Relaxed structures from a DFT study of H on F's site in YF3 (Pnma)

They can include metastable forms and reference structures, such as a clean host or a free molecule. Learned potentials proposed many of the starting structures, and made any amorphous part.

A periodic cell (F71HY24, charge -4), relaxed in r2SCAN with forces of up to 0.23 eV/Å left:
96
Lattice="6.3732 -6.8609 4.3766 -6.3732 -6.8609 -4.3766 6.3732 0 -8.7532" pbc="T T T"
F 2.175 -6.386 -11.456
Y 2.373 -8.547 -10.622
F 1.098 -7.305 -9.271
Y 5.603 -1.659 -9.068
Y 5.56 -8.55 -9.012
F 3.291 -5.51 -8.81
Y 1.08 -4.782 -8.788
F 3.351 -8.614 -8.335
F -1.122 -6.465 -8.252
F 5.343 -10.714 -8.197
F 5.439 -6.429 -8.155
F 5.345 -3.848 -8.218
F 2.122 -10.725 -7.102
F 6.591 -8.456 -7.119
F 8.529 -6.31 -7.103
F 8.54 -3.798 -7.094
F 6.548 -1.676 -6.97
Y 4.018 -12.057 -6.864
F 0.144 -8.594 -6.934
F 2.154 -6.53 -6.933
F 2.14 -4.092 -6.886
Y 4.053 -5.223 -6.726
F 6.153 -12.261 -6.265
Y 2.376 -8.579 -6.24
F 6.262 -5.051 -6.171
F 4.148 -0.467 -6.085
F 4.217 -9.917 -6.01
Y 8.582 -8.971 -5.974
F 4.325 -7.353 -6.023
F -2.105 -7.325 -6.008
F -0.297 -5.181 -5.979
F 4.201 -3.006 -6.04
H 6.878 -10.111 -5.626
F 7.372 -7.188 -4.996
F -3.453 -5.325 -5.009
F 1.035 -9.879 -4.913
F -5.262 -7.275 -4.898
F 1.006 -3.012 -4.902
F 7.429 -2.983 -4.916
F 3.023 -12.005 -4.825
F 1.03 -7.313 -4.83
F 9.44 -5.114 -4.751
F 3.053 -5.179 -4.658
Y 5.51 -1.644 -4.691
Y 5.645 -8.672 -4.591
Y -0.829 -8.557 -4.622
Y 0.852 -12.039 -4.127
Y 0.744 -5.142 -4.05
Y 7.2 -5.125 -4.123
F -3.032 -8.569 -3.954
F 3.287 -8.585 -3.977
F 9.905 -8.447 -3.995
F 11.708 -6.394 -3.95
F 5.324 -6.363 -3.873
F 5.357 -10.751 -3.795
F -1.034 -10.725 -3.81
F -1.09 -6.455 -3.763
F -1.098 -3.846 -3.778
F 5.326 -3.826 -3.85
F 3.458 -1.773 -3.835
F 2.163 -13.35 -2.817
F 2.147 -10.733 -2.782
F 8.453 -6.429 -2.784
F 2.099 -6.408 -2.695
F 2.117 -3.842 -2.703
F 0.146 -8.562 -2.595
F 0.214 -1.674 -2.585
Y 4.062 -12.041 -2.507
Y 4.007 -5.132 -2.492
F 6.26 -8.487 -2.402
Y 8.526 -8.717 -2.249
Y -2.442 -5.018 -2.169
Y 2.373 -8.566 -1.889
Y 2.4 -1.707 -1.915
F -0.094 -12.048 -1.827
F -0.115 -5.103 -1.753
F 6.223 -5.119 -1.809
F 4.223 -7.228 -1.721
F -1.98 -2.905 -1.671
F -2.116 -9.873 -1.637
F 4.202 -9.889 -1.637
F -2.126 -7.31 -1.611
F 4.249 -3.032 -1.593
F 0.963 -9.868 -0.668
F 1.051 -7.253 -0.594
F 7.422 -7.301 -0.576
F 1.098 -2.979 -0.524
F 3.058 -5.108 -0.41
Y 5.492 -8.573 -0.239
F 3.335 -8.406 0.24
Y 0.895 -11.962 0.281
Y 0.869 -5.134 0.303
F 5.328 -6.4 0.479
F 2.478 -10.568 1.072
Y 4.027 -5.19 1.927
F 4.314 -7.271 2.653

A periodic cell (F71HY24, charge -3, atomic moments summing to 0.8 μB), relaxed in r2SCAN with forces of up to 0.23 eV/Å left:
96
Lattice="6.3732 -6.8609 4.3766 -6.3732 -6.8609 -4.3766 6.3732 0 -8.7532" pbc="T T T"
F 2.184 -6.433 -11.461
Y 2.361 -8.565 -10.632
F 1.075 -7.313 -9.299
F 3.236 -5.246 -9.086
Y 5.588 -1.718 -9.094
Y 5.574 -8.578 -9.023
Y 0.986 -4.711 -8.725
F 3.362 -8.608 -8.374
F -1.105 -6.426 -8.254
F 5.335 -10.73 -8.218
F 5.363 -6.417 -8.237
F 5.374 -3.849 -8.211
F 2.132 -10.711 -7.114
F 6.591 -8.43 -7.132
F 2.209 -6.497 -7.095
F 8.529 -6.347 -7.113
F 8.529 -3.825 -7.09
F 6.546 -1.687 -7.003
Y 4.014 -12.042 -6.856
F 0.145 -8.592 -6.94
F 2.143 -4.067 -6.89
Y 4.05 -5.19 -6.817
F 6.22 -12.189 -6.311
Y 2.389 -8.556 -6.29
F 6.239 -5.079 -6.183
F 4.162 -0.435 -6.077
F 4.217 -9.887 -6.022
F -2.097 -7.304 -5.981
F 4.31 -7.313 -6.027
F -0.243 -5.155 -6.036
F 4.197 -2.991 -6.044
Y 8.549 -8.865 -5.903
H 6.816 -10.012 -5.57
F 7.334 -7.145 -4.996
F 1.071 -9.873 -4.914
F -5.262 -7.294 -4.901
F 1.063 -7.294 -4.906
F 1.023 -2.985 -4.902
F 7.413 -2.986 -4.924
F 3.021 -12.005 -4.809
F -3.316 -5.222 -4.809
F 9.429 -5.129 -4.753
F 3.089 -5.183 -4.709
Y 5.509 -1.633 -4.699
Y -0.797 -8.592 -4.646
Y 5.585 -8.614 -4.536
Y 0.86 -12.034 -4.115
Y 0.857 -5.13 -4.13
Y 7.182 -5.102 -4.113
F -3.009 -8.572 -3.961
F 3.283 -8.577 -3.962
F 9.908 -8.476 -3.97
F 11.689 -6.427 -3.952
F -1.024 -10.735 -3.816
F 5.285 -10.726 -3.799
F -1.01 -6.454 -3.793
F 5.312 -6.368 -3.823
F -1.048 -3.865 -3.808
F 5.315 -3.818 -3.84
F 3.458 -1.729 -3.827
F 8.448 -6.415 -2.774
F 2.168 -13.313 -2.728
F 2.15 -10.752 -2.734
F 2.117 -6.415 -2.725
F 2.148 -3.842 -2.734
F 0.169 -8.597 -2.592
F 0.189 -1.709 -2.556
Y 4.066 -12.037 -2.479
Y 4.017 -5.137 -2.472
F 6.246 -8.433 -2.355
Y -2.303 -5.161 -2.444
Y 8.523 -8.678 -2.212
Y 2.379 -8.587 -1.877
Y 2.409 -1.717 -1.908
F -0.109 -12.053 -1.82
F -0.102 -5.123 -1.799
F 6.226 -5.114 -1.787
F -2.114 -9.885 -1.651
F -2.099 -7.318 -1.658
F 4.226 -9.889 -1.637
F 4.176 -7.234 -1.629
F -2.085 -3.053 -1.64
F 4.257 -3.028 -1.597
F 1.035 -9.903 -0.586
F 1.055 -7.263 -0.601
F 7.443 -7.292 -0.517
F 1.111 -3.009 -0.539
F 3.054 -5.106 -0.402
Y 5.485 -8.562 -0.212
Y 0.851 -12.026 0.258
F 3.31 -8.591 0.309
Y 0.865 -5.157 0.297
F 5.324 -6.409 0.511
F 2.22 -10.781 1.516
Y 4.015 -5.201 1.933
F 4.274 -7.333 2.651

A periodic cell (F71HY24, charge -1, atomic moments summing to 0.7 μB), relaxed in r2SCAN with forces of up to 0.20 eV/Å left:
96
Lattice="6.3732 -6.8609 4.3766 -6.3732 -6.8609 -4.3766 6.3732 0 -8.7532" pbc="T T T"
F 2.129 -6.437 -11.462
Y 2.34 -8.58 -10.664
F 1.035 -7.299 -9.297
F 3.05 -5.151 -9.166
Y 5.552 -1.722 -9.055
Y 5.539 -8.583 -9.023
Y 0.84 -5.138 -8.531
F 3.333 -8.585 -8.366
F 5.308 -10.733 -8.228
F -1.064 -6.417 -8.24
F 5.314 -6.43 -8.227
F 5.314 -3.867 -8.236
F 2.139 -10.707 -7.104
F 8.497 -10.745 -7.082
F 2.153 -6.455 -7.117
F 8.521 -6.428 -7.118
F 2.115 -3.942 -7.119
F 8.501 -3.864 -7.079
F 0.148 -8.579 -6.951
F 6.568 -8.58 -7.026
F 6.509 -1.717 -6.972
Y 4 -12.025 -6.84
Y 4.02 -5.151 -6.822
Y 2.393 -8.576 -6.271
Y 8.701 -8.601 -6.252
F 6.214 -12.045 -6.21
F -0.158 -5.171 -6.156
F 6.229 -5.111 -6.2
F 4.17 -2.996 -6.053
F 4.166 -0.44 -6.063
F 4.264 -9.883 -6.016
F -2.114 -7.277 -5.987
F 4.275 -7.296 -6.021
H 7.385 -9.898 -4.994
F 7.408 -7.208 -5.002
F 1.075 -9.865 -4.902
F -5.304 -7.292 -4.889
F 1.073 -7.295 -4.906
F 1.047 -3.013 -4.908
F 7.405 -2.985 -4.914
F 3.047 -11.999 -4.764
F 3.047 -5.164 -4.758
F 9.418 -5.139 -4.773
Y -0.808 -8.586 -4.657
F -3.327 -5.162 -4.741
Y 5.473 -1.707 -4.681
Y 5.64 -8.62 -4.551
Y 0.848 -12.029 -4.109
F 9.768 -8.58 -4.074
Y 0.846 -5.134 -4.113
Y 7.191 -5.114 -4.122
F -3.034 -8.579 -3.975
F 3.331 -8.589 -3.966
F 11.682 -6.436 -3.867
F 5.299 -3.857 -3.855
F -1.029 -10.725 -3.823
F 5.351 -10.738 -3.811
F -1.028 -6.441 -3.825
F 5.335 -6.409 -3.82
F -1.053 -3.879 -3.846
F 3.444 -1.714 -3.816
F 8.45 -6.389 -2.752
F 2.147 -13.291 -2.693
F 2.126 -10.743 -2.715
F 2.116 -6.421 -2.72
F 2.141 -3.862 -2.71
F 0.139 -8.584 -2.576
Y -2.346 -5.155 -2.468
Y 4.019 -5.15 -2.452
F 0.161 -1.722 -2.541
Y 4.026 -12.017 -2.443
F 6.239 -8.512 -2.341
Y 8.543 -8.597 -2.133
Y 2.346 -8.583 -1.917
Y 2.379 -1.72 -1.892
F -0.145 -12.026 -1.791
F -0.144 -5.137 -1.792
F 6.22 -5.123 -1.785
F -2.139 -9.862 -1.658
F -2.138 -7.3 -1.656
F -2.119 -3.015 -1.694
F 4.188 -9.888 -1.616
F 4.159 -7.265 -1.597
F 4.254 -3.023 -1.61
F 1.043 -7.288 -0.55
F 1.045 -9.88 -0.544
F 7.437 -7.292 -0.499
F 1.071 -3.011 -0.513
F 3.042 -5.122 -0.377
Y 5.507 -8.573 -0.215
Y 0.825 -12.014 0.278
Y 0.834 -5.152 0.277
F 3.291 -8.6 0.41
F 5.317 -6.418 0.53
Y 4.022 -5.151 1.915
F 4.255 -7.297 2.68

A periodic cell (F71HY24, charge +1, atomic moments summing to 0.6 μB), relaxed in r2SCAN with forces of up to 0.16 eV/Å left:
96
Lattice="6.3732 -6.8609 4.3766 -6.3732 -6.8609 -4.3766 6.3732 0 -8.7532" pbc="T T T"
F 2.126 -6.419 -11.452
Y 2.35 -8.593 -10.685
F 1.035 -7.36 -9.276
F 3.034 -5.176 -9.127
Y 5.528 -8.587 -9.007
Y 5.547 -1.71 -9.032
Y 0.812 -5.313 -8.455
F 3.318 -8.583 -8.364
F 5.308 -10.724 -8.209
F -1.101 -6.452 -8.239
F 5.333 -6.453 -8.204
F 5.308 -3.871 -8.246
F 2.05 -3.808 -7.25
F 2.125 -10.74 -7.095
F 2.129 -6.444 -7.076
F 8.506 -6.411 -7.089
F 8.51 -3.862 -7.105
F 8.451 -10.693 -6.954
F 0.126 -8.574 -6.973
F 6.501 -1.738 -6.955
Y 4.015 -5.147 -6.857
Y 4.024 -12.003 -6.827
F 6.53 -8.712 -6.8
Y 8.786 -8.506 -6.384
Y 2.317 -8.601 -6.303
Y 2.349 -1.689 -6.293
F 6.253 -11.993 -6.153
F -0.146 -5.177 -6.214
F 6.222 -5.164 -6.187
F 4.217 -7.295 -6.056
F 4.189 -3.016 -6.074
F 4.246 -0.444 -6.055
F 4.207 -9.857 -6.016
F -2.149 -7.27 -6.023
F 1.057 -3.009 -4.958
F 1.04 -9.86 -4.906
F 7.434 -7.393 -4.889
F -5.318 -7.287 -4.904
F 1.036 -7.3 -4.906
F 7.421 -3.029 -4.915
F 9.413 -5.157 -4.776
F 3.004 -5.139 -4.822
F 3.079 -11.98 -4.736
F -3.335 -5.089 -4.73
Y 5.508 -1.769 -4.665
Y -0.851 -8.568 -4.637
Y 5.453 -8.515 -4.639
H 7.881 -9.82 -4.525
Y 0.834 -11.999 -4.107
Y 7.215 -5.157 -4.117
Y 0.833 -5.147 -4.111
F -3.051 -8.575 -3.987
F 3.296 -8.564 -3.994
F 9.662 -8.588 -4.046
F 3.317 -1.718 -4.005
F -1.057 -10.718 -3.853
F 5.53 -10.667 -3.934
F 5.301 -6.408 -3.873
F -1.051 -3.859 -3.872
F 5.3 -3.878 -3.868
F -1.066 -6.421 -3.844
F 11.694 -6.426 -3.838
F 2.134 -13.271 -2.714
F 2.125 -10.713 -2.702
F 2.129 -6.423 -2.713
F 8.516 -6.423 -2.721
F 2.133 -3.861 -2.734
F 6.539 -8.545 -2.622
F 0.155 -1.711 -2.601
Y 4.016 -11.995 -2.457
F 0.133 -8.577 -2.548
Y -2.35 -5.141 -2.456
Y 4.019 -5.135 -2.444
Y 2.339 -8.572 -1.914
Y 2.347 -1.708 -1.93
F -0.14 -11.989 -1.792
F -0.15 -5.15 -1.801
F 6.234 -5.149 -1.817
F -2.129 -9.855 -1.653
F 4.278 -9.853 -1.735
F 4.248 -7.298 -1.685
F -2.121 -2.978 -1.691
F 4.237 -2.985 -1.667
F -2.136 -7.297 -1.65
F 1.063 -9.85 -0.475
F 1.059 -7.312 -0.482
F 7.438 -7.286 -0.535
F 1.05 -2.993 -0.54
F 3.043 -5.148 -0.39
Y 5.558 -8.574 -0.298
Y 0.832 -12.001 0.287
F 3.347 -8.588 0.344
Y 0.839 -5.134 0.256
F 5.323 -6.421 0.512
Y 4.039 -5.127 1.914
F 4.272 -7.276 2.694

A periodic cell (F71HY24, charge +2), relaxed in r2SCAN with forces of up to 0.25 eV/Å left:
96
Lattice="6.3732 -6.8609 4.3766 -6.3732 -6.8609 -4.3766 6.3732 0 -8.7532" pbc="T T T"
F 2.082 -6.44 -11.461
Y 2.318 -8.613 -10.726
F 1.054 -7.369 -9.27
F 3.032 -5.141 -9.173
Y 5.534 -1.733 -9.087
Y 5.481 -8.59 -9.036
Y 0.884 -5.299 -8.536
F 3.336 -8.595 -8.293
F -1.101 -6.315 -8.283
F 5.262 -10.732 -8.172
F 5.298 -6.425 -8.231
F 5.265 -3.852 -8.228
H 2.712 -2.959 -8.056
F 2.232 -3.747 -7.278
F 8.467 -6.455 -7.153
F 2.167 -6.393 -7.079
F 8.465 -3.889 -7.119
F 2.152 -10.725 -7.041
F 8.397 -10.747 -7.03
F 0.141 -8.563 -6.97
F 6.47 -1.743 -6.96
F 6.435 -8.579 -6.926
Y 4.008 -12.015 -6.796
Y 4.09 -5.176 -6.772
Y 8.62 -8.585 -6.455
F -0.143 -4.975 -6.413
Y 2.339 -8.595 -6.264
F 6.198 -12.097 -6.175
F 6.242 -5.166 -6.16
F -2.145 -7.31 -6.071
Y 2.313 -1.593 -6.06
F 4.233 -7.309 -6.038
F 4.176 -2.974 -6.026
F 4.233 -0.444 -6.032
F 4.293 -9.955 -5.795
F 1.003 -7.262 -4.952
F 1.021 -9.855 -4.876
F -5.362 -7.319 -4.883
F 7.446 -7.334 -4.907
F 1.035 -3.008 -4.917
F 7.425 -3.02 -4.903
F 7.05 -10.017 -4.77
F 2.996 -5.125 -4.799
F 3.034 -12.017 -4.668
Y -0.867 -8.591 -4.652
F 9.374 -5.16 -4.744
F -3.387 -5.133 -4.735
Y 5.504 -8.441 -4.612
Y 5.533 -1.744 -4.649
Y 0.755 -11.989 -4.052
Y 0.802 -5.147 -4.116
Y 7.216 -5.129 -4.073
F 9.465 -8.86 -4.013
F -3.088 -8.578 -4.029
F 3.27 -8.53 -4.009
F 3.292 -1.667 -3.973
F 11.614 -6.474 -3.862
F -1.099 -6.414 -3.917
F 5.301 -6.368 -3.862
F -1.117 -3.874 -3.942
F 5.295 -3.855 -3.86
F -1.12 -10.732 -3.838
F 2.057 -13.306 -2.656
F 2.072 -10.744 -2.666
F 2.092 -6.418 -2.735
F 8.491 -6.448 -2.672
F 2.103 -3.857 -2.737
F 0.098 -8.577 -2.59
F 0.074 -1.742 -2.563
F 6.522 -8.545 -2.541
Y -2.392 -5.162 -2.494
Y 3.924 -12.079 -2.396
Y 3.994 -5.135 -2.44
F 4.301 -9.888 -1.909
Y 2.29 -8.584 -1.948
F -0.183 -5.134 -1.856
Y 2.315 -1.736 -1.893
F -0.208 -12.027 -1.787
F 6.21 -5.146 -1.783
F -2.179 -7.308 -1.679
F 4.205 -7.317 -1.699
F -2.21 -3.003 -1.701
F 4.219 -2.995 -1.678
F -2.188 -9.876 -1.647
F 0.995 -9.868 -0.502
F 1.017 -7.315 -0.541
F 1.018 -3.015 -0.538
F 7.348 -7.269 -0.433
F 3.002 -5.15 -0.415
Y 5.475 -8.592 -0.304
Y 0.811 -5.16 0.218
Y 0.758 -12.026 0.288
F 3.277 -8.668 0.282
F 5.223 -6.462 0.554
Y 3.963 -5.165 1.943
F 4.099 -7.355 2.776

A periodic cell (F71HY24, charge -1, atomic moments summing to 0.7 μB), relaxed in r2SCAN with forces of up to 0.25 eV/Å left:
96
Lattice="6.3732 -6.8609 4.3766 -6.3732 -6.8609 -4.3766 6.3732 0 -8.7532" pbc="T T T"
F 2.136 -6.421 -11.471
Y 2.35 -8.578 -10.666
F 1.083 -7.285 -9.297
Y 5.536 -8.579 -9.014
F 3.291 -5.296 -8.97
Y 5.531 -1.717 -9.012
Y 0.97 -5.025 -8.655
F 3.327 -8.576 -8.351
F 5.295 -10.726 -8.262
F -1.051 -6.413 -8.275
F 5.396 -6.464 -8.153
F 5.358 -3.854 -8.177
F 2.118 -10.71 -7.094
F 8.49 -6.412 -7.077
F 8.504 -3.854 -7.091
F 2.137 -3.821 -7.12
F 2.107 -6.405 -7.045
Y 4.012 -11.997 -6.852
F 0.137 -8.569 -6.95
F 6.499 -8.626 -6.945
F 6.513 -1.695 -6.946
Y 4.026 -5.153 -6.799
F 6.217 -11.984 -6.276
Y 2.335 -8.548 -6.284
Y 2.333 -1.715 -6.276
Y 8.676 -8.69 -6.201
F -2.127 -7.314 -6.059
F 6.23 -5.129 -6.139
F 4.23 -0.428 -6.057
F 4.221 -9.861 -6.037
F 4.235 -7.296 -6.022
F -0.253 -5.134 -6.026
F 4.234 -2.985 -6.019
F 1.03 -9.858 -4.911
H 7.344 -9.735 -4.913
F -5.325 -7.3 -4.907
F 1.023 -7.293 -4.877
F 7.41 -7.276 -4.893
F 1.033 -3 -4.889
F 7.421 -2.987 -4.903
F 3.028 -12.003 -4.79
F -3.359 -5.197 -4.847
F 9.406 -5.141 -4.753
F 3.022 -5.133 -4.734
Y -0.855 -8.572 -4.64
Y 5.548 -8.593 -4.635
Y 5.542 -1.675 -4.643
Y 0.827 -12.005 -4.105
Y 0.792 -5.146 -4.074
Y 7.195 -5.137 -4.092
F -3.059 -8.57 -3.989
F 3.289 -8.582 -3.993
F 9.688 -8.577 -3.97
F 3.319 -1.71 -3.993
F 11.674 -6.431 -3.876
F -1.07 -10.727 -3.839
F 5.351 -10.717 -3.839
F -1.098 -6.441 -3.802
F 5.305 -6.412 -3.843
F -1.091 -3.848 -3.793
F 5.312 -3.842 -3.835
F 2.134 -13.3 -2.742
F 2.136 -10.727 -2.739
F 2.121 -6.426 -2.702
F 8.491 -6.423 -2.708
F 2.114 -3.854 -2.702
F 0.134 -8.567 -2.587
F 6.505 -8.562 -2.555
F 0.136 -1.706 -2.569
Y 4.058 -12.016 -2.491
Y 4.004 -5.14 -2.465
Y -2.382 -5.136 -2.388
Y 2.347 -8.581 -1.915
Y 2.346 -1.71 -1.921
F -0.146 -12.028 -1.828
F -0.146 -5.155 -1.776
F 6.214 -5.142 -1.796
F -2.143 -9.865 -1.662
F 4.23 -9.855 -1.661
F 4.233 -7.29 -1.668
F 4.225 -3.003 -1.651
F -2.135 -7.312 -1.638
F -2.107 -3.02 -1.619
F 1.009 -9.867 -0.594
F 1.059 -7.306 -0.532
F 7.406 -7.292 -0.521
F 1.053 -2.992 -0.526
F 3.043 -5.146 -0.386
Y 5.507 -8.582 -0.257
Y 0.837 -12.011 0.231
Y 0.846 -5.154 0.287
F 3.321 -8.562 0.389
F 5.302 -6.431 0.529
F 2.17 -10.684 1.453
Y 4.003 -5.175 1.924
F 4.215 -7.321 2.726

A periodic cell (F71HY24, charge -2), relaxed in r2SCAN with forces of up to 0.14 eV/Å left:
96
Lattice="6.3732 -6.8609 4.3766 -6.3732 -6.8609 -4.3766 6.3732 0 -8.7532" pbc="T T T"
F 2.147 -6.356 -11.444
Y 2.355 -8.544 -10.64
H 2.226 -3.916 -9.804
F 1.064 -7.26 -9.312
Y 5.53 -8.565 -8.99
Y 5.568 -1.686 -9.035
F 3.339 -5.522 -8.86
Y 0.935 -4.947 -8.604
F 5.293 -10.724 -8.256
F 3.314 -8.564 -8.343
F -1.042 -6.38 -8.282
F 5.332 -3.856 -8.209
F 5.468 -6.482 -8.084
F 2.116 -10.701 -7.081
F 8.496 -6.395 -7.094
F 2.189 -3.909 -7.068
F 8.511 -3.829 -7.085
F 0.127 -8.559 -6.957
F 2.062 -6.42 -6.972
F 6.523 -1.689 -6.956
F 6.52 -8.677 -6.935
Y 4.019 -11.987 -6.845
Y 4.044 -5.176 -6.772
F 6.248 -11.94 -6.254
Y 2.326 -8.538 -6.256
Y 8.625 -8.789 -6.064
F -2.113 -7.305 -6.059
F -0.221 -5.109 -6.109
F 6.24 -5.048 -6.147
F 4.176 -0.418 -6.056
F 4.215 -9.854 -6.033
F 4.238 -7.301 -6.028
F 4.207 -2.967 -6.022
F 0.995 -9.852 -4.92
F -5.301 -7.279 -4.903
F 0.98 -7.28 -4.859
F 7.386 -7.181 -4.944
F -3.416 -5.265 -4.949
F 1.023 -2.997 -4.926
F 7.42 -2.957 -4.894
F 3.02 -11.991 -4.797
F 3.017 -5.138 -4.711
F 9.413 -5.11 -4.743
Y 5.514 -1.652 -4.66
Y -0.874 -8.55 -4.614
Y 5.59 -8.593 -4.615
Y 0.815 -12.006 -4.12
Y 0.753 -5.13 -4.087
Y 7.185 -5.099 -4.095
F 3.232 -8.573 -3.997
F 9.784 -8.572 -3.984
F -3.071 -8.542 -3.974
F 5.309 -10.71 -3.855
F 5.295 -6.36 -3.87
F 3.373 -1.709 -3.921
F -1.077 -10.722 -3.819
F -1.136 -6.389 -3.798
F 11.704 -6.416 -3.846
F -1.106 -3.845 -3.811
F 5.298 -3.812 -3.837
F 2.127 -13.308 -2.78
F 2.111 -10.723 -2.761
F 2.081 -6.396 -2.7
F 8.476 -6.407 -2.746
F 2.092 -3.835 -2.717
F 0.122 -8.536 -2.602
F 0.163 -1.674 -2.586
Y 4.027 -12.011 -2.505
F 6.348 -8.495 -2.466
Y 3.983 -5.123 -2.487
Y -2.422 -5.06 -2.255
Y 8.61 -8.598 -2.066
Y 2.337 -8.562 -1.909
Y 2.357 -1.695 -1.933
F -0.149 -12.051 -1.828
F -0.168 -5.129 -1.753
F 6.201 -5.127 -1.805
F 4.199 -9.867 -1.668
F 4.208 -7.245 -1.708
F -2.016 -2.939 -1.679
F -2.146 -9.853 -1.647
F -2.112 -7.313 -1.645
F 4.212 -3.006 -1.62
F 0.945 -9.861 -0.656
F 1.041 -7.29 -0.55
F 7.417 -7.284 -0.549
F 1.066 -2.98 -0.53
F 3.037 -5.126 -0.398
Y 5.48 -8.566 -0.265
Y 0.856 -11.981 0.22
F 3.318 -8.481 0.293
Y 0.855 -5.14 0.296
F 5.295 -6.419 0.511
F 2.291 -10.611 1.221
Y 3.991 -5.178 1.932
F 4.225 -7.279 2.745

A periodic cell (F71HY24, charge -2), relaxed in r2SCAN with forces of up to 0.20 eV/Å left:
96
Lattice="6.3732 -6.8609 4.3766 -6.3732 -6.8609 -4.3766 6.3732 0 -8.7532" pbc="T T T"
F 2.172 -6.449 -11.462
Y 2.376 -8.582 -10.648
F 1.058 -7.309 -9.299
F 3.057 -5.126 -9.167
Y 5.618 -1.724 -9.094
Y 5.564 -8.589 -8.991
Y 0.827 -5.129 -8.555
F 3.355 -8.599 -8.355
F 5.344 -3.864 -8.261
F 5.336 -10.741 -8.205
F -1.06 -6.432 -8.241
F 5.33 -6.424 -8.216
F 8.565 -10.765 -7.134
F 2.147 -10.702 -7.098
F 2.181 -6.479 -7.128
F 8.559 -6.429 -7.144
F 2.126 -3.997 -7.081
F 8.537 -3.859 -7.07
F 6.545 -8.551 -6.979
F 6.545 -1.713 -6.987
Y 4.004 -12.045 -6.861
F 0.164 -8.586 -6.948
Y 4.035 -5.153 -6.823
F 6.195 -12.205 -6.252
Y 2.425 -8.576 -6.245
F 6.218 -5.001 -6.213
F -0.161 -5.191 -6.144
F 4.17 -2.998 -6.053
F 4.151 -0.438 -6.064
F 4.268 -9.907 -6.019
Y 8.625 -8.683 -5.95
F -2.096 -7.284 -5.978
F 4.292 -7.291 -6.021
H 7.151 -10.178 -5.339
F 7.324 -6.99 -5.123
F 1.084 -9.873 -4.896
F -5.248 -7.292 -4.897
F 1.085 -7.293 -4.906
F 1.035 -3.011 -4.944
F 7.418 -2.962 -4.911
F 3.045 -12.004 -4.776
F -3.311 -5.19 -4.767
F 3.054 -5.173 -4.756
F 9.437 -5.121 -4.758
Y 5.476 -1.692 -4.714
Y -0.784 -8.592 -4.649
Y 5.707 -8.647 -4.6
Y 0.855 -12.037 -4.112
Y 0.854 -5.133 -4.122
Y 7.169 -5.064 -4.107
F -2.998 -8.579 -3.956
F 3.328 -8.592 -3.953
F 9.941 -8.547 -3.977
F 11.702 -6.44 -3.924
F 5.339 -10.754 -3.797
F -1.019 -10.735 -3.809
F -1.011 -6.448 -3.811
F 5.324 -6.38 -3.815
F -1.04 -3.879 -3.836
F 5.286 -3.821 -3.849
F 3.467 -1.71 -3.813
F 8.443 -6.391 -2.791
F 2.161 -13.311 -2.721
F 2.128 -10.756 -2.707
F 2.114 -6.416 -2.713
F 2.153 -3.846 -2.739
F 0.166 -8.592 -2.58
F 0.197 -1.725 -2.557
Y 4.034 -12.023 -2.457
Y 4.018 -5.152 -2.464
Y -2.321 -5.148 -2.459
F 6.221 -8.499 -2.377
Y 8.5 -8.625 -2.246
Y 2.379 -8.587 -1.884
Y 2.416 -1.723 -1.903
F -0.116 -12.047 -1.793
F -0.116 -5.125 -1.788
F 6.222 -5.099 -1.783
F -2.108 -3.021 -1.663
F -2.107 -9.871 -1.638
F 4.217 -9.916 -1.633
F -2.11 -7.299 -1.63
F 4.18 -7.239 -1.61
F 4.264 -3.027 -1.596
F 1.033 -7.287 -0.555
F 1.038 -9.89 -0.544
F 7.432 -7.289 -0.541
F 1.127 -3.019 -0.52
F 3.051 -5.11 -0.393
Y 5.496 -8.574 -0.225
Y 0.848 -12.018 0.292
F 3.317 -8.61 0.313
Y 0.861 -5.162 0.301
F 5.331 -6.422 0.534
Y 4.03 -5.19 1.932
F 4.264 -7.325 2.684
